[DFT (r2SCAN)] GaPO4 (Cc): ε∞ = 2.33, frequency of the lowest-lying optic mode at the zone centre = 30 1/cm, highest Γ-point phonon frequency including LO–TO splitting = 1185 1/cm; vs experimental value: GaPO4 (P3121): electronic permittivity = 2.57 (optical)
[DFT (r2SCAN)] CdSrAsH (P3m1, no. 156): ε∞ = 8.76, frequency of the lowest-lying optic mode at the zone centre = 98 1/cm, highest Γ-point phonon frequency including LO–TO splitting = 1236 1/cm, mean wavenumber of the polar vibrational modes = 130 1/cm
[DFT (r2SCAN)] ordered Cs0.2Li0.8Cl (Amm2, no. 38): ε∞ = 2.48, frequency of the lowest-lying optic mode at the zone centre = 46 1/cm, highest Γ-point phonon frequency including LO–TO splitting = 443 1/cm, mean wavenumber of the polar vibrational modes = 93 1/cm
[DFT (r2SCAN)] ZrS3 (P2_1/m, no. 11): ε∞ = 6.98
[DFT (r2SCAN)] Ba3NaCl7 (P6_3, no. 173): ε∞ = 2.84
[DFT (r2SCAN)] K4Po3 (P6_3mc, no. 186): ε∞ = 5.10
[DFT (r2SCAN)] NaBe4TaO7 (F-43m): ε∞ = 3.49, frequency of the lowest-lying optic mode at the zone centre = 132 1/cm, highest Γ-point phonon frequency including LO–TO splitting = 997 1/cm
[DFT (r2SCAN)] NbP5O15 (C2, no. 5): ε∞ = 2.75, lowest optical phonon frequency = 47 1/cm, highest Γ-point phonon frequency including LO–TO splitting = 1388 1/cm, Pekar factor 1/ε∞ − 1/ε_0 = 0.210